Computed values

At the HSE06+D3 level, orthorhombic iron disilicide shows a lattice constant a of 9.643 Å, a lattice constant b of 7.576 Å and a lattice constant c of 7.638 Å. In experiments on FeSi2 (Cmce), a = 9.877, b = 7.814, c = 7.83 Å (beta, orthorhombic, Cmce setting, powder XRD, on the paper's own axes).
According to r2SCAN0, K2Ce(PO4)2 (space group No. 141) has a calculated band gap of 4.4 eV. Measurements on K2Ce(PO4)2 (P21/c) find a band gap of 2.46 eV (optical absorption).
At the MS2 level, cubic praseodymium dihydride shows an energy of formation of -0.7 eV per atom. Measurements on it find a formation enthalpy of -47.4 kcal/mol (298 K).
At the HSE06 level, B1 ytterbium monotelluride shows a lattice constant a of 6.400 Å. Measurements on it find a = 6.37 Å (diffraction).
At the r2SCANh level, chalcopyrite cadmium silicon diarsenide shows an electronic permittivity of 10.5. Experiment gives it an electronic permittivity of 11.6 (in the basal plane).
At the r2SCANh level, sulvanite Cu3VS4 shows an energy of formation of -0.8 eV per atom.
According to B3LYP, B11 ZrAg (space group P4/nmm) has a volume of 21 Å³ per atom. In the lab, it shows a volume of 19.85 Å³/atom (diffraction).
At the revPBE+D3 level, HfRh (space group No. 221) shows a volume of 17 Å³ per atom. Measurements on HfRh (Pm-3m) find a volume of 16.80 Å³/atom (diffraction).
According to r2SCAN0, RbClO3 (rubidium chlorate) (space group No. 160) has a calculated band gap of 8.2 eV.
At the revPBE level, A15 trivanadium silicide shows a volume of 13 Å³ per atom. In experiments on it, the volume is 13.03 Å³/atom (diffraction).
According to r²SCAN, Li2MoO4 (space group R-3) has an energy of formation of -2.3 eV per atom. In experiments on Li2MoO4 (R-3), the formation enthalpy is -363.36 kcal/mol (298 K).
According to HSEsol, B2 TiCo (space group No. 221) has a spin moment of Ti of 0.47 μB and a spin moment of Co of 1.71 μB.
At the BLYP level, inverse spinel ferrous orthotitanate (space group No. 74) shows an isotropic shear modulus of 45.9 GPa, an isotropic Young's modulus of 125 GPa and an isotropic Poisson's ratio of 0.360.
According to AM05, InPS4 (space group No. 82) has a calculated band gap of 2.5 eV. Experimentally, it has a band gap of 3.44 eV.
At the r2SCAN0 level, pyrochlore neodymium zirconium oxide shows a highest phonon at Γ with LO-TO splitting of 777 cm⁻¹.
At the BLYP level, sphalerite zinc(II) selenide shows a lattice constant a of 5.843 Å. When it is measured, a = 5.667 Å (cubic).
At the HSE06+D3 level, La2Ti2O7 (lanthanum dititanate) (space group No. 4) shows a volume of 12 Å³ per atom. In experiments on it, the volume is 12.65 Å³/atom (diffraction).
At the optB86b-vdW level, La3Se4 (space group I-43d) shows an energy of formation of -2.1 eV per atom. When La3Se4 (I-43d) is measured, the formation enthalpy is -1340 kJ/mol (298 K).
According to BLYP, rock salt calcia has an electronic permittivity of 3.69. Experimentally, it has an electronic permittivity of 3.28 (NaCl type).
According to PBE, green phase Er-211 has an electronic permittivity of 6.41.
According to PBEsol, zinc-blende CdS (space group F-43m) has a volume of 25 Å³ per atom. In experiments on CdS (F-43m), the volume is 24.81 Å³/atom (diffraction).
According to r2SCAN0, K2EuGeSe5 (space group No. 14) has a lattice constant a of 11.841 Å, a lattice constant b of 10.010 Å, a lattice constant c of 8.946 Å and a cell angle β of 91.33 degrees.
According to B3LYP, orthorhombic LuFeO3 has a volume of 11 Å³ per atom. When LuFeO3 (Pnma) is measured, the volume is 10.94 Å³/atom (diffraction).
According to HSEsol, paraelectric SbSI (space group Pnma) has a lattice constant a of 8.544 Å, a lattice constant b of 4.036 Å and a lattice constant c of 10.239 Å. When it is measured, a = 8.49, b = 4.16, c = 10.1 Å (diffraction, on the paper's own axes).
According to BLYP, Ce3Ga3Ge2O10S3 (space group No. 190) has a net moment of 0.1 μB per atom.
At the BEEF-vdW level, Pr3Ga3Ge2O10S3 (space group No. 190) shows a lattice constant a of 10.244 Å and a lattice constant c of 7.479 Å.
At the PBE level, Na2CdSnS4 (space group C2) shows an energy of formation of -0.8 eV per atom.
At the r2SCAN+D3 level, corundum (aluminium oxide) shows a volume of 8 Å³ per atom. Measurements on Al2O3 (R-3c) find a volume of 8.50 Å³/atom (diffraction).
According to r2SCAN0, cubic silicon hexaboride has a calculated band gap of 1.2 eV. In experiments on SiB6 (Pnnm), the band gap is 0.5 eV (approximate).
According to r2SCAN+rVV10, CrCl3 (space group C2/m) has a cohesive energy of 3.51 eV per atom. In the lab, CrCl3 (phase not stated) shows a cohesive energy of 3.19 eV per atom (heats of formation).
At the r²SCAN level, KY(TeO3)2 (space group Pnma) shows a calculated least direct gap of 3.45 eV.
At the HSE06+D3 level, MnSn2 (space group I4/mcm) shows a volume of 21 Å³ per atom. In experiments on MnSn2 (I4/mcm), the volume is 19.94 Å³/atom (157 K, diffraction).